| formula | symmetry | system | functional | remark | result | measured |
|---|---|---|---|---|---|---|
| Ga2CS | I-42d, no. 122 | -2.4% biaxial strain in the (100) plane | DFT (LDA) | - | computed VBM–CBM gap 1.46 eV | - |
| CuAl2Ga3O8 (copper aluminum gallium oxide) | R3m, no. 160 | - | DFT-HSE06 | - | volume per atom 9.9 Å^3/atom | - |
| Sr2PtAuZn2Si4 | C222 | - | DFT-PBEsol | - | mean density of states in a window of roughly ±0.4 eV centred on EF 0.277 states/eV per atom; arithmetic mean of the Voigt and Reuss shear moduli 53.17 GPa; Hill Young's modulus EH 134.4 GPa; highest zone-center phonon frequency of the computed cell 390.9 cm⁻¹; SrAuZnSi2–SrPtZnSi2 mixing energy (I-4m2 endmembers as reference) -5.313 meV atom⁻¹; ν_VRH 0.264 | - |
| HgAgPSe4 | Pc, no. 7 | - | DFT-r2SCAN | - | mean Se NN distance 2.230 angstrom | - |
| Rh-Sn compound RhSn2 | Fm-3m, no. 225 | -2% biaxial strain in the (001) plane | DFT-HSE06 | - | frequency of the lowest Γ-point optical mode (negative values denote imaginary frequencies) 134.8 cm⁻¹ | - |
| ScYCSe | P-6m2, no. 187 | - | PET-OMAD-S (machine-learned potential) | - | enthalpy of formation -1.21 eV atom⁻¹ | - |
| Ta-Fe-Ni compound TaFe2Ni | P4/mmm, no. 123 | at 2.5 GPa | WC | - | computed VBM–CBM gap 0.00 eV | - |
| CaHfO3 | R-3 | - | MS-PBEl | - | enthalpy of formation -3.34 eV atom⁻¹ | CaHfO3 (Pnma): formation enthalpy -433 kcal/mol (298 K) |
| Hg4Br3Cl3I2 | Fmm2 | - | HSE06+D3(BJ) | - | computed VBM–CBM gap 2.02 eV | - |
| HgAl2Se2 (mercury aluminum selenide) | R-3m, no. 166 | on the lattice of HgGa2Se2 | DFT (LDA) | doubtful: it relaxed to a cell whose proportions differ from the given one's by over 8% | computed VBM–CBM gap 0.47 eV | - |
| L21 GaMnCo2 | - | - | DFT-r2SCAN | - | frequency of the lowest Γ-point optical mode (negative values denote imaginary frequencies) 228.7 cm⁻¹ | - |
| RbK2Nb3O9 (rubidium potassium niobium oxide) | P3m1, no. 156 | - | DFT (LDA) | doubtful: it includes the strain energy of another functional's geometry | enthalpy of formation -2.90 eV atom⁻¹ | - |
| KScMnCl6 (potassium scandium manganese chloride) | P312, no. 149 | - | DFT (LDA) | - | net spin moment 0.56 μB per atom | - |
| HfZrRu2As2 (hafnium zirconium ruthenium arsenide) | P-4m2, no. 115 | - | SCAN+rVV10 | - | mean density of states in a window of roughly ±0.2 eV centred on EF 1.102 states/eV per atom | - |
| BiInSe2 (bismuth indium selenide) | R-3m, no. 166 | - | DFT-PBEsol | - | second-order elastic constant C44 38.69 GPa; ν_VRH 0.273; vL (polycrystal) 3.159 km/s; polycrystalline transverse sound velocity 1.765 km/s; Debye temperature derived from elastic moduli 194.1 K | - |
| Sr3S2Te | P-3m1, no. 164 | - | DFT-PBEsol | - | bulk modulus 46 GPa | - |
| MgGeO3 | P21/m, no. 11 | - | rev-vdW-DF2 | without LO-TO splitting | highest optical phonon frequency at Γ 834 cm⁻¹ | MgGeO3 (R-3): highest zone-centre phonon 722 cm⁻¹ (powder, Raman and infrared spectroscopy) |
| CsTe (cesium telluride) | Pbam, no. 55 | - | DFT-r2SCAN | - | static dielectric constant ε0 8.1 | - |
| Na3HF2 | P-3m1, no. 164 | - | DFT-r2SCAN | - | lattice parameter along the a axis 3.287 angstrom; lattice parameter c 8.057 angstrom; ρ_calc 2.379 g/cm^3; mean nearest-neighbour distance 2.318 angstrom | - |
| SrNaN | Cmcm | - | DFT-HSE06 | - | computed direct band gap 0.200 eV | - |
| CdHg2Zn2Se5 (cadmium mercury zinc selenide) | R3m, no. 160 | - | SevenNet-0 (machine-learned potential) | - | second-order elastic constant C44 11.81 GPa; ν_VRH 0.362; vL (polycrystal) 3.233 km/s; polycrystalline transverse sound velocity 1.501 km/s; Debye temperature derived from elastic moduli 166.4 K | - |
| ScSbCr2O6 | R3, no. 146 | - | DFT-r2SCAN | not the ground state | computed VBM–CBM gap 1.56 eV | - |
| SrPdTe (strontium palladium telluride) | P-6m2, no. 187 | - | vdW-DF3-opt1 | - | mean density of states in a window of roughly ±0.2 eV centred on EF 0.169 states/eV per atom; average Fermi velocity 3.605 10⁵ m/s | - |
| CsRb4AgO2Te | P4/mmm | - | AM05 | doubtful: it includes the strain energy of another functional's geometry | enthalpy of formation -0.93 eV atom⁻¹ | - |
| ordered NbAs0.125P0.875 | Cmm2, no. 35 | +1.6% biaxial strain in the (010) plane | DFT-HSE06 | - | mean density of states in a window of roughly ±0.4 eV centred on EF 0.140 states/eV per atom; strain energy per atom 8.084 meV atom⁻¹; average in-plane stress (tensile positive) 5.022 GPa | - |
| Ir-Ag-Cu-Al compound IrAgCuAl | F-43m, no. 216 | - | SOGGA11 | without LO-TO splitting | highest optical phonon frequency at Γ 256 cm⁻¹ | - |
| Pt-Zn compound PtZn3 | I4/mmm, no. 139 | - | DFT-PBEsol | - | in-plane ρλ product 9.930 10⁻¹⁶ Ω m²; ρ × λ parallel to the c axis 17.10 10⁻¹⁶ Ω m² | - |
| MgCd3S3Te | R3m, no. 160 | - | DFT-PBEsol | - | volume per atom 26.3 Å^3/atom | - |
| Pb2CdSn2S5 (lead cadmium tin sulfide) | R-3m, no. 166 | +1.5% biaxial strain in the (0001) plane, other dimensions held | DFT-HSE06 | - | computed direct band gap 0.741 eV | - |
| PbMoF6 (lead molybdenum fluoride) | R-3, no. 148 | - | vdW-DF | doubtful: it relaxed to a cell whose proportions differ from the given one's by over 8% | net spin moment 0.25 μB per atom | - |
| Ir-Cu compound IrCu | P4/nmm, no. 129 | - | DFT-r2SCAN | - | in-plane ρλ product 9.513 10⁻¹⁶ Ω m²; ρ × λ parallel to the c axis 11.12 10⁻¹⁶ Ω m² | - |
| Ca-Pd compound CaPd2 | Imma, no. 74 | - | DFT-PBEsol | - | mean density of states in a window of roughly ±0.2 eV centred on EF 0.562 states/eV per atom | - |